Sn4S2SeTe in R3m by DFT (PBEsol) → mass density 5.949 g cm⁻³, mean nearest-neighbour distance 2.934 Å, length of lattice vector a 4.199 Å, c-axis lattice parameter 40.89 Å, ⟨d⟩ from the Sn site to its 6 NNs 2.966 Å
PtPdS4Cl4 in P-1 by r2SCAN+D3(BJ) → mass density 4.582 g cm⁻³, mean nearest-neighbour distance 2.217 Å, length of lattice vector a 5.642 Å, length of lattice vector b 5.642 Å, c-axis lattice parameter 6.934 Å, Pt–neighbour distance averaged over the 6 closest atoms 2.374 Å
W3B2 in P4/mbm by r2SCAN meta-GGA → mass density 16.59 g cm⁻³, mean nearest-neighbour distance 2.225 Å, length of lattice vector a 6.031 Å, c-axis lattice parameter 3.155 Å, mean first-shell distance at the W site 2.504 Å
Sc2CuLiTe4 in I-42m by HSE06 hybrid DFT → mass density 4.333 g cm⁻³, mean nearest-neighbour distance 2.700 Å, length of lattice vector a 6.384 Å, c-axis lattice parameter 12.62 Å, ⟨d⟩ from the Te site to its 4 NNs 2.755 Å
ordered HgS0.5Se0.5 in Pmm2 by r2SCAN meta-GGA → mass density 7.662 g cm⁻³, mean nearest-neighbour distance 2.608 Å, length of lattice vector a 4.283 Å, length of lattice vector b 4.283 Å, c-axis lattice parameter 18.15 Å, ⟨d⟩ from the Hg site to its 4 NNs 2.623 Å
YHfB4 in Pmmm by r2SCAN meta-GGA → mass density 7.859 g cm⁻³, mean nearest-neighbour distance 2.074 Å, length of lattice vector a 3.205 Å, length of lattice vector b 3.647 Å, c-axis lattice parameter 5.616 Å, ⟨d⟩ from the Y site to its 12 NNs 2.634 Å
CrB4 in Pnnm by r2SCAN meta-GGA → mass density 4.324 g cm⁻³, mean nearest-neighbour distance 1.788 Å, length of lattice vector a 4.711 Å, length of lattice vector b 5.452 Å, c-axis lattice parameter 2.848 Å, Cr–neighbour distance averaged over the 12 closest atoms 2.169 Å [lab value: density 4.25 g/cm³ (theoretical density), a = 4.747, b = 5.48, c = 2.868 Å (single crystal, single-crystal X-ray diffraction, on the paper's own axes)]
InBi3O in Pm-3m by r2SCAN meta-GGA → mass density 10.00 g cm⁻³, mean nearest-neighbour distance 2.713 Å, length of lattice vector a 5.010 Å, ⟨d⟩ from the In site to its 12 NNs 3.543 Å
BiAgNa2 in Cmcm by DFT (PBEsol) → mass density 5.631 g cm⁻³, mean nearest-neighbour distance 2.994 Å, length of lattice vector a 9.406 Å, length of lattice vector b 7.902 Å, c-axis lattice parameter 5.759 Å, ⟨d⟩ from the Ag site to its 4 NNs 2.829 Å
In2Au4AsBi in I4/mmm by DFT (PBEsol) → mass density 12.18 g cm⁻³, mean nearest-neighbour distance 2.750 Å, length of lattice vector a 5.617 Å, c-axis lattice parameter 11.25 Å, ⟨d⟩ from the As site to its 6 NNs 2.755 Å
ordered ZrS1.5Te0.5 in Pm by r2SCAN+D3(BJ) → mass density 4.437 g cm⁻³, mean nearest-neighbour distance 2.612 Å, length of lattice vector a 6.264 Å, length of lattice vector b 3.745 Å, c-axis lattice parameter 6.482 Å, conventional unit-cell parameter β 90.69 deg
ordered MoGe0.5Si1.5 in P4/mmm by r2SCAN meta-GGA → mass density 7.007 g cm⁻³, mean nearest-neighbour distance 2.596 Å, length of lattice vector a 4.572 Å, c-axis lattice parameter 7.910 Å, ⟨d⟩ from the Mo site to its 10 NNs 2.634 Å
SnCoSi in P2_1/m by DFT (PBEsol) → mass density 7.354 g cm⁻³, mean nearest-neighbour distance 2.415 Å, length of lattice vector a 4.535 Å, length of lattice vector b 4.016 Å, c-axis lattice parameter 5.305 Å, conventional unit-cell parameter β 105.9 deg
MoSnS3Te in P3m1, at 4 GPa by r2SCAN+D3(BJ) → mass density 5.950 g cm⁻³, mean nearest-neighbour distance 2.589 Å, ⟨d⟩ from the Sn site to its 3 NNs 2.491 Å
K2H2S in I4/mmm by HSE06 hybrid DFT → mass density 1.789 g cm⁻³, mean nearest-neighbour distance 2.162 Å, length of lattice vector a 5.383 Å, c-axis lattice parameter 7.193 Å, ⟨d⟩ from the K site to its 18 NNs 3.410 Å
barium orthosilicate (Ba2SiO4) in I4/mmm by HSE06 hybrid DFT → mass density 6.264 g cm⁻³, mean nearest-neighbour distance 2.063 Å, length of lattice vector a 3.866 Å, c-axis lattice parameter 13.01 Å, ⟨d⟩ from the Si site to its 6 NNs 1.868 Å [lab value: Ba2SiO4 (Pnma): density 5.4 g/cm³]
YRhGe3 in I4mm by r2SCAN meta-GGA → mass density 7.209 g cm⁻³, mean nearest-neighbour distance 2.541 Å, length of lattice vector a 4.345 Å, c-axis lattice parameter 9.999 Å, ⟨d⟩ from the Rh site to its 5 NNs 2.404 Å
Au4CuIn in C2/m by r2SCAN meta-GGA → mass density 15.55 g cm⁻³, mean nearest-neighbour distance 2.824 Å, length of lattice vector a 4.887 Å, length of lattice vector b 9.081 Å, c-axis lattice parameter 4.828 Å, conventional unit-cell parameter β 105.6 deg
Cd3ZnMg2S2Se4 in P1 by HSE06 hybrid DFT → mass density 4.457 g cm⁻³, mean nearest-neighbour distance 2.479 Å, length of lattice vector a 6.812 Å, length of lattice vector b 7.237 Å, c-axis lattice parameter 7.238 Å, Cd–neighbour distance averaged over the 4 closest atoms 2.628 Å
IrLaCa2Ba in P4/mmm by r2SCAN meta-GGA → mass density 4.839 g cm⁻³, mean nearest-neighbour distance 3.077 Å, length of lattice vector a 5.835 Å, c-axis lattice parameter 5.530 Å, ⟨d⟩ from the Ir site to its 6 NNs 2.867 Å
ZnCd2Mg2Te5 in Imm2 by r2SCAN meta-GGA → mass density 4.875 g cm⁻³, mean nearest-neighbour distance 2.767 Å, length of lattice vector a 4.539 Å, length of lattice vector b 4.545 Å, c-axis lattice parameter 32.26 Å, ⟨d⟩ from the Te site to its 4 NNs 2.786 Å
zircon-type lutetium orthovanadate by DFT (PBEsol) → mass density 6.351 g cm⁻³, mean nearest-neighbour distance 1.794 Å, length of lattice vector a 7.006 Å, c-axis lattice parameter 6.176 Å, ⟨d⟩ from the Lu site to its 8 NNs 2.314 Å [lab value: density 6.266 g/cm³ (zircon-type, single crystal, 296 K, X-ray density, single-crystal X-ray diffraction), a = 7.025, c = 6.235 Å (powder)]
ordered PbS0.4Se0.6 in R3m by r2SCAN meta-GGA → mass density 6.069 g cm⁻³, mean nearest-neighbour distance 2.793 Å, length of lattice vector a 4.107 Å, c-axis lattice parameter 75.12 Å, ⟨d⟩ from the Pb site to its 4 NNs 2.978 Å
Mn2ZrS6 in P-3m1 by r2SCAN+rVV10 → mass density 3.686 g cm⁻³, mean nearest-neighbour distance 2.424 Å, length of lattice vector a 3.489 Å, c-axis lattice parameter 16.81 Å, ⟨d⟩ from the Zr site to its 6 NNs 2.528 Å
AgRbCsCl7 in I-4m2 by r2SCAN meta-GGA → mass density 3.118 g cm⁻³, mean nearest-neighbour distance 2.607 Å, length of lattice vector a 7.645 Å, c-axis lattice parameter 10.47 Å, Cs–neighbour distance averaged over the 12 closest atoms 3.799 Å, Rb–neighbour distance averaged over the 12 closest atoms 3.799 Å
ordered ZnSe0.25Te0.75 in P4/mmm by r2SCAN meta-GGA → mass density 6.686 g cm⁻³, mean nearest-neighbour distance 2.723 Å, length of lattice vector a 3.977 Å, c-axis lattice parameter 11.36 Å, ⟨d⟩ from the Zn site to its 6 NNs 2.822 Å
ordered KSe0.25S0.75 in P3m1 by r2SCAN meta-GGA → mass density 2.217 g cm⁻³, mean nearest-neighbour distance 2.732 Å, length of lattice vector a 5.115 Å, c-axis lattice parameter 10.96 Å, ⟨dNN⟩ for S 2.194 Å, ⟨dNN⟩ for Se 2.291 Å
Sn8SSe3Te4 in R-3m by r2SCAN meta-GGA → mass density 6.162 g cm⁻³, mean nearest-neighbour distance 3.027 Å, length of lattice vector a 8.728 Å, c-axis lattice parameter 21.19 Å, ⟨d⟩ from the Sn site to its 6 NNs 3.079 Å
AlGaHgTe2SSe in P1 by r2SCAN meta-GGA → mass density 5.479 g cm⁻³, mean nearest-neighbour distance 2.458 Å, length of lattice vector a 5.959 Å, length of lattice vector b 6.124 Å, c-axis lattice parameter 6.907 Å, S–neighbour distance averaged over the 3 closest atoms 2.427 Å
TlNa2KBrCl3 in Pm by HSE06 hybrid DFT → mass density 3.430 g cm⁻³, mean nearest-neighbour distance 2.964 Å, length of lattice vector a 7.436 Å, length of lattice vector b 4.297 Å, c-axis lattice parameter 7.615 Å, conventional unit-cell parameter β 108.9 deg
Ga2Al2CdZnO8 in C2/m by HSE06 hybrid DFT → mass density 5.687 g cm⁻³, mean nearest-neighbour distance 1.878 Å, length of lattice vector a 10.12 Å, length of lattice vector b 5.983 Å, c-axis lattice parameter 5.827 Å, conventional unit-cell parameter β 124.3 deg
SnGaV4 in P4/mmm by r2SCAN meta-GGA → mass density 7.386 g cm⁻³, mean nearest-neighbour distance 2.599 Å, length of lattice vector a 3.194 Å, c-axis lattice parameter 8.644 Å, ⟨d⟩ from the Sn site to its 10 NNs 2.816 Å